First-principles data

Li2O (Fm-3m), +1.6% biaxial strain in the (110) plane / HSE06 / calculated Eg^dir 6.912 eV
hcp Ni (P63/mmc) / PET-OMat-S (machine-learned potential) / V/N 10.8 A^3/atom; vs experiment: Ni (Fm-3m): volume 10.94 Å³/atom (diffraction)
monoclinic B3 In1 N4 (Pm) / r²SCAN / lowest ω_opt(Γ) (< 0 if imaginary) 141.4 cm^-1
monoclinic La1 S3 Te1 Tl2 Y1 (Pm) / vdW-DF-cx (remark: doubtful: it includes the strain energy of another functional's geometry) / formation enthalpy -1.50 eV per atom
hexagonal Pt6 Si4 Zr1 (P-6m2) / r2SCAN+rVV10 (remark: doubtful: the average over energy may be far from the value at the Fermi level itself, and can even change the other way) / near-Fermi-level density of states (DOS, window half-width ≈ 0.4 eV) 0.319 states/eV per atom
rhombohedral Au1 Ba2 Si1 (R3m) / optB86b-vdW / formation enthalpy -0.52 eV per atom
monoclinic S2 Te1 (C2) / rVV10 (remark: doubtful: it relaxed to a cell whose proportions differ from the given one's by over 8%) / V/N 26.9 A^3/atom
tetragonal Hf2 Ru1 (I4/mmm) / r²SCAN / bulk resistivity at room temperature 25.9 μΩ cm
β′-AuZn / HSE06 / V/N 15.9 A^3/atom; vs experiment: volume 16.23 Å³/atom (diffraction)
triclinic As2 Ga1 In1 O8 (P-1) / LDA / formation enthalpy -1.59 eV per atom
LuAgOSe (P4/nmm) / PBEsol / lowest ω_opt(Γ) (< 0 if imaginary) 26.90 cm^-1
hexagonal O2 V1 (P63mc) / rVV10+SOC / net spin moment 0.33 μB/atom
CdBeSe2 (Cm) / HSE06 / calculated E_gap 2.48 eV
orthorhombic Cl6 N1 S2 Sb1 (Immm), at 0.5 GPa / rVV10 (remark: without LO-TO splitting) / top zone-centre optical mode 1466 cm^-1
tetragonal Ag1 Cu1 P1 S4 (I-4), -4.5% biaxial strain in the (001) plane / r²SCAN / near-Fermi-level density of states (DOS, window half-width ≈ 0.2 eV) 0.915 states/eV per atom / E_strain 9.102 meV per atom / mean in-plane stress σ∥ (positive = tensile) -0.994 GPa
monoclinic Cd2 Hg2 Mg2 S5 Te1 (C2) / MACE-MPA-0 (machine-learned potential) / V/N 27.3 A^3/atom